Simulation summary

Crystal, Symmetry, Case, Theory, Remark, Result, experimental value
Ge₂SO₃, "Cm, No. 8", -, HSE06, doubtful: it includes the strain energy of another functional's geometry, formation enthalpy -1.09 eV/atom, -
Rh₆Cu₃SnSi₂, "Immm, No. 71", -, r²SCAN, -, volume 13.2 Å3/atom, -
Rh6ZnGaSn4, P6/mmm, -, rMS-RPBEl, doubtful: it includes the strain energy of another functional's geometry, formation enthalpy -0.39 eV/atom, -
MgIr₃, "Imm2, No. 44", 12 GPa, optPBE-vdW, without LO-TO splitting, highest-frequency Γ mode without LO–TO splitting 356 cm-1, -
Zn3CdO2Se2, C2, -, HSE06, -, theoretical electronic band gap 1.44 eV, -
HfZr₄S₃Se₇, "P3m1, No. 156", -, r²SCAN, -, mh* (harmonic average over directions) 0.300 m₀, -
Hg4BeS4Se, R3m, -, PBEsol, -, formation enthalpy -0.29 eV/atom, -
La₂AgMg, "Amm2, No. 38", -, r²SCAN, -, compression modulus 34 GPa, -
RbHgInBr6, P312, on the lattice of CsHgInBr6, r²SCAN, -, mean NN distance 2.824 Å; average of the 6 shortest interatomic distances from the Rb site 3.619 Å, -
SiO₂, "P6₃22, No. 182", uniaxial strain ∥ [0001]: +1.6%, HSE06, -, lattice parameter a 5.047 Å; c-axis length 8.692 Å; density ρ 2.082 g/cm3; mean NN distance 1.611 Å; shortest O–neighbor distance in the first coordination shell 1.611 Å; largest O–ligand distance in the first coordination shell 1.613 Å, "unstrained SiO2 (phase not stated): density = 2.65 g/cm³ (crystalline); unstrained SiO2 (β-tridymite (intermediate), P6322): a = 5.01 Å"
MnAl, "Pm3̄m, No. 221", under biaxial strain of +2% in the (111) plane, PBEsol+DMFT, -, largest screened d-shell local moment in the paramagnetic phase 2.698 μB; highest instantaneous on-site magnetic moment of the d electrons 3.055 μB, -
MgCuTeF, "P4/nmm, No. 129", -, SCAN+rVV10, -, volume 16.3 Å3/atom, -
B2 NiMn, Pm-3m, -, rMS-RPBEl, -, volume 12.5 Å3/atom, volume = 13.23 Å³/atom (diffraction)
InGaZnO4, R3m, -1.5% uniaxial strain along [11-20], r²SCAN, -, average lateral strain 0.521 %, -
Cd₂Zn₃S₂Te₃, "R3m, No. 160", 1 GPa, HSE06, without LO-TO splitting, highest-frequency Γ mode without LO–TO splitting 319 cm-1, -
ScTaO₄, "I4̄m2, No. 119", -, LDA, -, "second-order elastic constant C13 132.0 GPa; second-order elastic constant C33 196.8 GPa; second-order elastic constant C44 31.34 GPa; Poisson's ratio (Voigt–Reuss–Hill average) 0.363; speed of sound (longitudinal, polycrystalline) 6.484 km s⁻¹; isotropic aggregate VS 3.005 km s⁻¹", -
Sr₄Cd₄SiGe₃, "I4mm, No. 107", -, r²SCAN, -, lowest zone-center optical phonon frequency (negative if imaginary) 66.31 cm-1, -
BeZn₄Se₅, "I4̄, No. 82", -, HISS, -, theoretical electronic band gap 3.33 eV, -
HfPt₂Zn, "P4/mmm, No. 123", -, r²SCAN+SOC, -, DOS within ~0.2 eV of EF 0.501 states/eV per atom, -
wurtzite ZnTe, P63mc, +2.25% shear strain between [0001] and [1-100], PET-MAD-S 1.6+D3(BJ) (machine-learned potential), -, E(ε) − E(0) 0.823 meV per atom; tangential stress 0.428 GPa, -
Nb₆RuAu, "Pm3̄, No. 200", -, PBEsol, without LO-TO splitting, highest-frequency Γ mode without LO–TO splitting 279 cm-1, -
CdZn₃Se₂Te₂, "R3m, No. 160", uniaxial strain ∥ [112̄0]: +1.5%, PET-OMat-S (machine-learned potential), -, lowest zone-center optical phonon frequency (negative if imaginary) 27.77 cm-1, -
Li₂AgSn, "F4̄3m, No. 216", -, optB88-vdW, -, DOS within ~0.2 eV of EF 0.274 states/eV per atom; average Fermi velocity 9.937 10⁵ m/s; directionally averaged bare plasma frequency 6.348 eV; directionally averaged resistivity–mean free path product 12.45 10⁻¹⁶ Ω m², -
LaCu₂Ga₃, "P6/mmm, No. 191", -, optB86b-vdW, -, formation enthalpy -0.44 eV/atom, -